DFT results

PET-OMAD-S (machine-learned potential) run on Pd2 Zn1 Zr3 (space group #99), neutral zinc vacancy, 24-atom cell, from the pure elements finished: E_form = 1.5 eV
DFT (PBEsol) run on F1 H4 K5 (space group #71) finished: wavenumber of the lowest-lying optical phonon at the Brillouin zone centre (negative if imaginary) = 74.60 cm-1
r2SCAN meta-GGA run on Ni2 Si3 Ti1 (space group #139), (101) slab, 3.7 Å film finished: WF = 4.6 eV
r2SCAN meta-GGA run on AuIn2Sn2Sb (space group R-3m), (11-20) surface, 10.7 Å film finished: average nearest-neighbor distance = 2.890 Å, film thickness t from the outermost nuclear positions = 8.762 Å, minimum atomic pair distance r_min = 2.758 Å
DFT (PBEsol) run on Sn2 V1 (space group #140), (101) slab, 10.3 Å film finished: surface energy = 1.1 J/m2
HSE06 hybrid DFT run on In2 Pt3 (space group #194), aluminum on the indium site (site 1 of 3), 1 in 16 finished: energy of substitution = -0.8 eV
HSE12 run on Mo1 Rh4 (space group #87), (110) slab, 4.3 Å film finished: electronic density of states near the Fermi level (within about 0.2 eV) = 0.623 states/eV per atom
r²SCAN+rVV10 run on Bi1 Ni1 Zr1 (space group #63) finished: electronic density of states near the Fermi level (within about 0.2 eV) = 0.550 states/eV per atom
r2SCAN meta-GGA run on Ag1 Al3 Cu1 (space group #107), (110) slab, 5.9 Å film finished: WF = 4.4 eV
PET-OMAD-S (machine-learned potential) run on Hf2Ta5NbC6 (space group R3m), middle pair finished: pair binding energy (negative = bound) = 0.032 eV
HSE06 hybrid DFT run on CaVGe3 (space group P63/mmc) finished: electronic density of states near the Fermi level (within about 0.2 eV) = 0.351 states/eV per atom
SOGGA run on At1 Cs1 Mn1 O6 (space group #149) (remark: doubtful: the moment doesn't fit the electron count, so bands are partly filled on this k-mesh) finished: largest single-site spin moment (m_max) = 2.430 μ_B
DFT (PBEsol) run on MgMnGe (space group P4/nmm), (100) surface, 9.6 Å film finished: electronic density of states near the Fermi level (within about 0.2 eV) = 0.698 states/eV per atom, electron spin polarization in an energy window around E_F = -13.58 %, largest single-site spin moment (m_max) = 2.643 μ_B
PET-OMat-S (machine-learned potential) run on Ca3 Fe1 O1 (space group #221) finished: compression modulus = 40 GPa
DFT (PBEsol) run on Ag15 In1 Sn4 (space group #123), neutral tin vacancy (site 1 of 2), 40-atom cell (remark: doubtful) finished: electronic density of states near the Fermi level (within about 0.4 eV) = 0.322 states/eV per atom
HSE06 hybrid DFT run on BePbZn6S8 (space group Cm), neutral Be-on-Zn antisite (site 3 of 6), 32-atom cell, from the pure elements finished: E_form = -0.1 eV
PBEsol+DMFT run on Cr2 O9 Sr3 Ti1 (space group #156) finished: largest local d moment surviving at long times in the paramagnet = 1.722 μ_B, max. instantaneous d moment = 2.277 μ_B
DFT-LDA run on Na2GeSe3 (space group P21/c), P substituting for Se (site 2 of 3), 1 in 12 finished: net μ_spin per cell = 1 μ_B, largest single-site spin moment (m_max) = 0.297 μ_B
DFT (PBEsol) run on Ge4 Se4 Sn1 Te1 (space group #8), neutral interstitial tellurium, 30-atom cell, from the pure elements finished: E_form = 2.1 eV
r²SCAN+D3(BJ) run on As3 Cd4 Na1 (space group #166), gallium on the cadmium site (4-fold site), 1 in 16 finished: electronic density of states near the Fermi level (within about 0.4 eV) = 0.088 states/eV per atom
DFT (PBEsol) run on Mo1 O8 V1 W2, (010) film, about 10 Å thick (on the ordered crystal's own axes), with S for the outermost O (remark: doubtful: the cells may be in different spin or electronic states, so their differences needn't come from the stated change) finished: WF = 4.9 eV
HSE06 hybrid DFT run on Ti2AlC MAX phase (space group #194), bismuth on the titanium site, 1 in 16 finished: electronic density of states near the Fermi level (within about 0.4 eV) = 0.286 states/eV per atom
HSE06 hybrid DFT run on Au2 In1 Zn2 (space group #127) finished: electronic density of states near the Fermi level (within about 0.4 eV) = 0.255 states/eV per atom
HSE06 hybrid DFT run on Al1 Ga4 In1 Sb6 (space group #3), tellurium on the antimony site (next to 1 Al, 2 Ga and 1 In), 1 in 24 (remark: doubtful: it includes the strain energy of another functional's geometry) finished: energy of substitution = 0.3 eV
r2SCAN meta-GGA run on C1 Cu1 N1 S1 (space group #186), antimony on the copper site, 1 in 8 finished: calculated largest energy gap near the Fermi level = 0.951 eV, calculated HOMO-LUMO gap = 0.951 eV; vs measured: undoped C1 Cu1 N1 S1 (P63mc): band gap 3.6 eV
rev-vdW-DF2 run on Pd2 Sn1 Y1, (110) film, about 7 Å thick, with Rh for the outermost Pd finished: WF = 3.9 eV
HSE06 hybrid DFT run on Fe1 Rh2 S4 (space group #141), neutral rhodium vacancy, 28-atom cell finished: electronic density of states near the Fermi level (within about 0.4 eV) = 0.349 states/eV per atom
r²SCAN+D3(BJ) run on HfSn3S5Se3 (space group Pm), sheet, 2 layers (remark: doubtful) finished: VBM depth below vacuum = 6.3 eV
DFT (PBEsol) run on Au1 Sb1 Sr1 Te3 (space group #11), (010) slab, 11.0 Å film finished: surface energy = 0.4 J/m2
HSE06 hybrid DFT run on Bi1 Ca1 Na3 Sb2 Sr2 (space group #38) finished: calculated E_gap = 1.3 eV
r2SCAN meta-GGA run on Mg1 O4 Ti2 (space group #160), selenium on the oxygen site (site 4 of 4), 1 in 16 finished: energy of substitution = 5.3 eV
DFT-LDA run on As1 Au1 Te1 (space group #12), (001) slab, 6.6 Å film finished: VBM depth below vacuum = 4.6 eV